First-principles data

- CsSnClI2 [Pmmm]: DFT (PBE) volume 44.0 Å³ per atom
- ordered In0.5Ga0.5N [P63mc, no. 186], at p = 8 GPa: DFT (PBEsol) volume 12.0 Å³ per atom
- ordered Hg0.5Zn0.5Te [P-4m2, no. 115]: PET-OMat-S (machine-learned potential) volume 33.1 Å³ per atom
- InTe (indium(II) telluride) [Fm-3m, no. 225]: DFT (r2SCAN) volume 30.3 Å³ per atom [lab value: volume = 29.22 Å³/atom (diffraction)]